Sn₂WCrS₈, sheet, +4.5% biaxial strain in its plane; optB86b-vdW (remark: doubtful); work function φ 4.06 eV
4H-silicon carbide; GFN1-xTB (tight binding); theoretical smallest direct gap 3.118 eV; vs experiment: SiC (3C, F-43m): smallest direct gap = 6.0 eV (298 K)
Cu (Fm-3m), +0.8% uniaxial strain along [111]; DFT (PBEsol) (remark: doubtful); uniaxial stress σ (positive in tension) 1.362 GPa
orthorhombic TaTi₂VSi₄ (Pmm2), at 12 GPa; PET-MAD-S 1.6 (machine-learned potential); average volume per atom 13.3 Å^3/atom
tetragonal Ba₂MnFeO₆ (P4/mmm); DFT-LDA; density of states within about 0.2 eV of the Fermi energy 0.425 states/eV per atom; spin polarisation near the Fermi level 44.35 %; highest spin magnetic moment among all atomic sites 2.673 Bohr magnetons
orthorhombic Pt₃Pd₅ (Cmm2); DFT (PBEsol); lattice parameter a 5.494 angstrom; unit-cell edge length b 7.770 angstrom; c 5.500 angstrom; ρ 15.80 g cm⁻³; mean nearest-neighbour (NN) spacing 2.743 angstrom; shortest bond length from Pd to its first coordination sphere 2.740 angstrom
orthorhombic Cd₃MnS₄ (Pmm2); HSE06 hybrid DFT; highest spin magnetic moment among all atomic sites 4.301 Bohr magnetons
orthorhombic ordered Ba₀.₅Sr₀.₅Ni₂ (Pnma); DFT (PBE); net magnetic moment μ 0.00 μB per atom
TiSSe (P-3m1); DFT-LDA; density of states within about 0.2 eV of the Fermi energy 0.292 states/eV per atom
orthorhombic GeSiCSn (Pmm2); rSCAN (remark: doubtful: it includes the strain energy of another functional's geometry); heat of formation 0.45 eV atom⁻¹
trigonal ScVS₂Se₂ (P3m1); PBE+D3(BJ); net magnetic moment μ 0.14 μB per atom
hexagonal tungsten carbide (P6₃/mmc), at 10 GPa; DFT (PBEsol); average volume per atom 10.1 Å^3/atom; vs experiment: WC (P-6m2) at ambient pressure: volume = 10.38 Å³/atom (diffraction)
HfZrN2 (P-6m2); RPBE; density of states within about 0.2 eV of the Fermi energy 0.284 states/eV per atom; mean Fermi speed 5.609 10⁵ m/s
tetragonal HfTaC₂ (P4/mmm), on the lattice of VTaC2; SevenNet-l3i5 (machine-learned potential); bulk modulus B 464 GPa
orthorhombic barium monogermanide (Cmcm); DFT (PBE); heat of formation -0.62 eV atom⁻¹
hexagonal ordered Hg₀.₅Zn₀.₅S (P6₃mc); DFT (PBEsol); C33 123.3 GPa; C44 20.82 GPa; Poisson's ratio (Hill) 0.348; polycrystalline longitudinal sound velocity 3.954 km s⁻¹; S-wave velocity of the polycrystalline material 1.909 km s⁻¹; ΘD (elastic) 227.7 K
tetragonal Ti₂TaNbRu₄ (P4/mmm); PET-OMAD-S (machine-learned potential); lowest zone-center optical phonon frequency (negative if imaginary) 123.1 1/cm
monoclinic Hf₂TiN₃ (C2/m), +3.6% uniaxial strain along [001], other dimensions held; DFT (PBE); mean nearest-neighbour (NN) spacing 2.201 angstrom; shortest bond length from Hf to its first coordination sphere 2.193 angstrom; longest Hf bond length in the first coordination shell 2.311 angstrom
trigonal Al₆PAs₃Sb₂ (P3m1), +0.8% biaxial strain in the (10-10) plane; DFT (PBE); c 20.60 angstrom; ρ 3.595 g cm⁻³; mean nearest-neighbour (NN) spacing 2.507 angstrom; shortest bond length from Al to its first coordination sphere 2.407 angstrom; longest Al bond length in the first coordination shell 2.707 angstrom; strain perpendicular to the (101̄0) plane -0.482 %
β1-Cu₃Al (Fm3̄m); LAK; average volume per atom 12.6 Å^3/atom
trigonal Sn₃SSe₅ (P3m1), +1% biaxial strain in the (0001) plane; PBE+D3(BJ); theoretical energy band gap 0.38 eV; vs experiment: unstrained Sn3SSe5 (alloy, P-3m1): optical gap = 1.41 eV (300 K, piezoreflectance)
tetragonal Pb₂ZnTe₃ (I4̄m2); rev-vdW-DF2 (remark: doubtful: the gap is so narrow that the bands may be inverted); electron band mass 0.77 m₀
trigonal TaSnSe₄ (P3̄m1); PBE+D3(BJ); density of states within about 0.2 eV of the Fermi energy 0.341 states/eV per atom; GH 25.60 GPa; modulus of elasticity (Hill average) 63.44 GPa; C11 122.5 GPa; C12 30.80 GPa; C13 14.08 GPa
orthorhombic strontium hafnate (Imma), -3% biaxial strain in the (001) plane; DFT (PBE) (remark: doubtful); hole eff. mass (directional harmonic avg.) 0.702 m₀
monoclinic sodium aluminum molybdate (P2), on the lattice of AgAlMo2O8; DFT (PBE); lowest zone-center optical phonon frequency (negative if imaginary) -47.33 1/cm; average electronic part of the relative permittivity 5.024
BiSbSe3, sheet, +4% biaxial strain in its plane; PBE+D3(BJ) (remark: doubtful); E_vac − E_VBM 5.83 eV
Al3NPSb (Cm); DFT (PBEsol); average volume per atom 18.4 Å^3/atom
sidorenkite (Na₃MnCPO₇), -2% uniaxial strain along [001]; DFT (PBEsol); average volume per atom 11.9 Å^3/atom; vs experiment: unstrained Na3MnCPO7 (P21/m): volume = 12.01 Å³/atom (300 K, diffraction)
monoclinic Na₃AgH₄O₄ (Cm), -2.25% uniaxial strain along [010]; RPBE; theoretical smallest direct gap 1.481 eV
Eu2CdZn (P4/mmm), at 1 GPa; DFT (PBEsol); highest spin magnetic moment among all atomic sites 6.556 Bohr magnetons
α-cadmium sulfate (Pmn2₁); DFT (PBEsol); average volume per atom 12.3 Å^3/atom; vs experiment: volume = 12.12 Å³/atom (diffraction)
beta-HgS (F-43m); HSE06 hybrid DFT; theoretical energy band gap 0.42 eV; vs experiment: HgS (F-43m): optical gap = 0.54 eV (film, absorption edge from transmission and reflection)